ordered Ba₀.₅Sr₀.₅Hf₀.₅Zr₀.₅O₃ [No. 47] by DFT-PBE (remark: doubtful) -> hole mass (harmonic mean over directions) 1.253 m_e
Mg7Se2Te5 [R3m] by DFT-PBE -> energy of formation -0.96 eV per atom
ordered PbSnS₁.₅Se₀.₅ [No. 160] by DFT-HSE06 -> computed band gap 0.41 eV
STO [No. 38] by GW (G0W0@PBE) -> computed band gap 3.41 eV [measured: SrTiO3 (Pm-3m): band gap 3.2 eV (powder, photoelectrochemical photocurrent spectrum)]